DFT results

We ran LAK on SnGe$_4$C (I$\bar{4}$m2) and found that its DOS near E$_F$ (about ±0.2 eV) is 0.122 states/eV per atom. When fluorite-type CoSi2 (Fm-3m) (at 5 GPa) is calculated with vdW-DF-cx, the DOS near E$_F$ (about ±0.2 eV) is 0.338 states/eV per atom and the Fermi-surface average of v$_F$ is 7.548 10⁵ m/s. When PbLu$_3$C (Pm$\bar{3}$m) (constrained to the Sc$_3$PbC lattice) is calculated with rev-vdW-DF2, the DOS near E$_F$ (about ±0.2 eV) is 0.348 states/eV per atom. We ran LDA on Nb and found that its DOS near E$_F$ (about ±0.2 eV) is 1.438 states/eV per atom, its Fermi-surface average of v$_F$ is 5.859 10⁵ m/s, its ħω_p (directional average) is 9.658 eV and its orientation-averaged ρλ product is 3.752 10⁻¹⁶ Ω m². As measured, it has a plasma energy of 7.91 eV (from infrared Drude fit, optical) and a product of resistivity and mean free path of 3.72 10⁻¹⁶ Ω m² (the material constant of Mayadas et al.). When AgLi (I41/amd) is calculated with WC, the DOS near E$_F$ (about ±0.2 eV) is 0.317 states/eV per atom and the Fermi-surface average of v$_F$ is 8.877 10⁵ m/s. We ran PBE on HfTa$_2$C$_3$ (I4/mmm) and found that its DOS near E$_F$ (about ±0.2 eV) is 0.292 states/eV per atom. When WC-type MoC is calculated with r2SCAN, the DOS near E$_F$ (about ±0.2 eV) is 0.195 states/eV per atom, the Fermi-surface average of v$_F$ is 5.847 10⁵ m/s, the ħω_p (directional average) is 4.178 eV, the Drude ħω_p (ab-plane component) is 4.363 eV, the Drude ħω_p (c-axis component) is 3.780 eV and the orientation-averaged ρλ product is 17.20 10⁻¹⁶ Ω m². When W$_2$Ta (I4/mmm) is calculated with SCAN, the DOS near E$_F$ (about ±0.2 eV) is 0.366 states/eV per atom and the Fermi-surface average of v$_F$ is 8.587 10⁵ m/s. When rock-salt TaC (Fm-3m) is calculated with optB88-vdW, the DOS near E$_F$ (about ±0.2 eV) is 0.317 states/eV per atom and the Fermi-surface average of v$_F$ is 9.551 10⁵ m/s. We ran r2SCAN on PdGa (P213) and found that its DOS near E$_F$ (about ±0.2 eV) is 0.256 states/eV per atom. When AuSn3 (Pm-3m) is calculated with PBEsol (remark: doubtful), the DOS near E$_F$ (about ±0.2 eV) is 0.297 states/eV per atom and the Fermi-surface average of v$_F$ is 11.10 10⁵ m/s. We ran LDA on CsCl-type LaMg (uniaxial [001] strain of -1%) and found that its DOS near E$_F$ (about ±0.2 eV) is 0.943 states/eV per atom, its Fermi-surface average of v$_F$ is 3.988 10⁵ m/s, its strain energy per atom is 0.193 meV per atom and its uniaxial tensile stress (negative in compression) is -0.234 GPa.